DFT results

| compound | symmetry | system | theory | remark | result | measured |
|---|---|---|---|---|---|---|
| InSc4N5 | I4/m | - | PBE | - | CBM effective mass 0.56 m0 | - |
| NaCl-type scandium monobismuthide | - | - | RPBE | without LO-TO splitting | maximum zone-center phonon frequency (no LO-TO splitting) 173 1/cm | - |
| zinc blende ZnS | - | biaxial ε_∥ = +1%, (111) plane | HSE06 | - | calculated bandgap 2.81 eV | unstrained ZnS (zincblende, F-43m): band gap 3.66 eV (300 K, direct) |
| W3HfSi5 | Cm | - | LDA | - | E_f -0.31 eV atom⁻¹ | - |
| BN | - | sheet | PBEsol | - | average in-plane Young's modulus of the sheet 276.4 N/m | - |
| B20 NiSi | P213 | +1.2% biaxial strain in the (001) plane | PBEsol | - | cell volume per atom 11.2 Å³ per atom | unstrained NiSi (Pnma): volume 12.09 Å³/atom (diffraction) |
| ZnGeN2 (zinc germanium dinitride) | #160 | - | PET-OMAD-S+D3(BJ) (machine-learned potential) | without LO-TO splitting | maximum zone-center phonon frequency (no LO-TO splitting) 780 1/cm | ZnGeN2 (Pna21): highest zone-centre phonon 785.9 cm⁻¹ (single crystal, polarized micro-Raman) |
| SbNbAs2Cl2 | #156 | - | PBE+D3(BJ) | - | E_f -0.30 eV atom⁻¹ | - |
| rock-salt SnSb | Fm-3m | -2% uniaxial strain along [111] | LDA | - | total energy per atom referenced to zero strain 1.374 meV/atom; applied uniaxial stress (σ > 0 for tension) -0.746 GPa | - |
| HfGeO4 (hafnium germanate) | #31 | at 20 GPa | PET-OMat-S (machine-learned potential) | - | cell volume per atom 10.4 Å³ per atom | HfGeO4 (I41/a) at ambient pressure: volume 10.34 Å³/atom (diffraction) |
| FeSO4 (ferrous sulphate) | #63 | in the FeSeO4 lattice | PBEsol | - | mean NN distance 1.685 Å; average distance from the S site to its 2 nearest neighbors 1.489 Å | - |
| HgCuAgI4 | #16 | biaxial ε_∥ = +0.8%, (100) plane | PBE | - | longest Cu bond length in the first coordination shell 2.636 Å; lattice strain perpendicular to the (100) planes -0.957 % | - |
| Cu2CdSr2Bi2O8 | #139 | - | PBE+D3(BJ) | - | calculated density 7.395 g/cm3; mean NN distance 2.158 Å; a-axis lattice constant 3.732 Å; lattice constant c 30.98 Å; average distance from the Cd site to its 8 nearest neighbors 2.463 Å | - |
| Pd4MnMgLi2 | #166 | - | PBEsol | - | cell volume per atom 13.9 Å³ per atom | - |
| ordered In0.5Ga0.5As0.5Sb0.5 | #17 | - | PBE | - | a-axis lattice constant 6.192 Å; b 6.229 Å; lattice constant c 6.183 Å; calculated density 5.309 g/cm3; mean NN distance 2.625 Å | - |
| cubic germanium monotelluride | - | - | LDA | - | calculated bandgap 0.55 eV | GeTe (distorted rock salt, R3m): band gap 0.6 eV |